Simulation summary

Within SOGGA, HgCd3S3Te (R3m) is found to have a computed band gap of 0.00 eV.
kesterite-type ZnCu2GeTe4 (under 6 GPa pressure) was studied in hybrid DFT (HSE06), where its computed band gap equals 0.66 eV.
Within DFT (PBEsol), RuRh2In3 intermetallic (I4/mmm) (under biaxial strain of +2.25% in the (001) plane, other dimensions fixed) is found to have a computed band gap of 0.00 eV.
BaAg2SnSe4 (P2) was studied in hybrid DFT (HSE06) (remark: doubtful: the cells may differ in a second way, such as a distortion that only some of them made, so their differences needn't come from the stated change), where its computed band gap equals 0.29 eV. In experiments on BaAg2SnSe4 (I222), the band gap is 1.42 eV (298 K, diffuse reflectance).
OCl2 (I4_1/amd) was studied in r2SCAN+D3(BJ), where its computed band gap equals 1.34 eV.
Within vdW-DF-cx, CoNiCu intermetallic (P3m1) is found to have a computed band gap of 0.00 eV.
Within DFT (PBEsol), Ti3Cr2C2N3 (I4mm) (at 4 GPa) is found to have a computed band gap of 0.00 eV.
CuNbO3 (copper niobium oxide) (P2_1/c) (+1% (001) biaxial strain) was studied in evGW@r2SCAN, where its computed band gap equals 1.66 eV. Experiment gives unstrained CuNbO3 (C2/m) a band gap of 2.0 eV.
Within HSE06+D3, Hf2Te3SCl4 (Cm) is found to have a computed band gap of 1.45 eV.
MnFeZn4 intermetallic (Immm) ([100], [001] shear strain component = +2.25%) was studied in HISS, where its computed band gap equals 0.00 eV.
Within DFT (PBEsol), Cr6Ti2C4AsP3 (Cm) is found to have a computed band gap of 0.00 eV.
Within RS-DDH, C16H10ZnN4O2 (P-1) (+2.4% uniaxial deformation along [100]) is found to have a computed band gap of 4.55 eV.
AlB2-type VB2 (under biaxial strain of -2.4% in the (0001) plane, other dimensions fixed) was studied in DFT-LDA, where its computed band gap equals 0.00 eV. Measurements on unstrained VB2 (P6/mmm) find a band gap of 0 eV (a metal, no gap).
TiNb4Mo intermetallic (F-43m) (same cell size and shape as TiV4Mo) was studied in DFT (r2SCAN), where its computed band gap equals 0.00 eV.
Within r2SCAN+rVV10, Hf2NbMo3 (R-3m) is found to have a computed band gap of 0.00 eV.
Hf3ZrO8 (P-4m2) (on the lattice of Hf3TiO8) was studied in TPSS, where its computed band gap equals 4.61 eV.
Within DFT-LDA, Bi2Hg3S2Cl8 (C2/m) is found to have a computed band gap of 2.83 eV. In the lab, it shows a band gap of 3.26 eV (optical measurement).
Within TPSSh, hexagonal perovskite NiBaO3 (-1% (11-20) biaxial strain) is found to have a computed band gap of 2.56 eV.
Within rev-vdW-DF2, InHBrI (P3m1) is found to have a computed band gap of 0.00 eV.
HfCuPb intermetallic (Pnma) (+2% (100) biaxial strain) was studied in WC, where its computed band gap equals 0.00 eV.
Mn2Sb3 (manganese antimonide) (R-3c) was studied in hybrid DFT (HSE06), where its computed band gap equals 0.00 eV.
BaSb2O6 (P-31m) (same cell size and shape as PbSb2O6) was studied in PBE0@PBE, where its computed band gap equals 5.47 eV.
NiPt3Te4 (nickel platinum telluride) (Fmmm) was studied in WC, where its computed band gap equals 0.00 eV.
AlBP2 (R3m) was studied in hybrid DFT (HSE06), where its computed band gap equals 1.36 eV.
Ge7Se6Te (C2/m) (under 1.5 GPa pressure) was studied in r2SCAN0 (remark: doubtful), where its computed band gap equals 0.73 eV.
FeGaO4 (iron gallium oxide) (I4_1md) was studied in OFR2 (remark: doubtful: the gap is so narrow that the bands may be crossed or inverted), where its computed band gap equals 0.04 eV.
Within HISS, La2Pd4Ga3Si (lanthanum palladium gallium silicide) (P-4m2) is found to have a computed band gap of 0.00 eV.
Within GW (G0W0@r2SCAN), SnBr2 (Pnma) (+3% uniaxial strain along [001]) is found to have a computed band gap of 3.54 eV. As measured, unstrained SnBr2 (Pnma) has a band gap of 3.5 eV (single crystal, 300 K, optical absorption).
Within GW (G0W0@PBEsol), C8H10N2 (P2_1/c) (under 4 GPa pressure) is found to have a computed band gap of 8.59 eV.
Co2PtAl4 intermetallic (R3m) (R3m-ordered, unlike-pair fraction 50%) was studied in DFT (r2SCAN), where its computed band gap equals 0.00 eV.
Within vdW-DF2, Hf3PtS8 (hafnium platinum sulfide) (P-3m1) is found to have a computed band gap of 1.03 eV.
Within hybrid DFT (HSE06), B2 PdAl (Pm-3m) is found to have a computed band gap of 0.00 eV.